At the rev-vdW-DF2 level, Ag<sub>4</sub>Ga<sub>4</sub>SSe<sub>7</sub> (Pm, monoclinic) (lattice parameters set to In<sub>4</sub>Ga<sub>4</sub>SSe<sub>7</sub> values) shows an electronic density of states near the Fermi level (within about 0.4 eV) of 0.288 states/eV per atom. Measurements on Sb2SeTe2 (R-3m) find a volume of 30.32 Å³/atom (302 K, diffraction). At the PET-OMAD-S+D3(BJ) (machine-learned potential) level, Sb<sub>2</sub>SeTe<sub>2</sub> (R3m, rhombohedral) shows a V/N of 27.8 Å3/atom. At the PBEsol level, ThCr2Si2-type Co<sub>2</sub>TlS<sub>2</sub> (I4/mmm, tetragonal) (remark: doubtful: it includes the strain energy of another functional's geometry) shows a formation energy of -0.38 eV per atom. According to PET-MAD-S 1.6+D3(BJ) (machine-learned potential), ordered Sn<sub>0.25</sub>Si<sub>0.75</sub>O<sub>2</sub> (Cmmm, orthorhombic) has a V/N of 8.7 Å3/atom. According to LDA, MnBr<sub>2</sub> (P-1, triclinic) (lattice parameters set to CrBr<sub>2</sub> values) has a magnetic moment per atom of 0.00 μ_B/atom. According to PBE+D3(BJ), Nb<sub>3</sub>VSe<sub>8</sub> (P3m1, trigonal) (+3.38% [0001]/[1-100] shear strain) has an average nearest-neighbour interatomic distance of 2.561 angstrom, a distance from selenium to the closest atom in its first coordination shell of 2.488 angstrom and a maximum first-shell Se–neighbour separation r<sub>max</sub> of 2.595 angstrom. According to PBE, zincblende MgTe has an incompressibility of 34 GPa. Experiment gives Bi2S3 (orthorhombic, Pnma) a band gap of 1.3 eV. At the PBE0 level, Bi<sub>2</sub>S<sub>3</sub> (R-3m, rhombohedral) shows a calculated band-gap energy of 1.72 eV.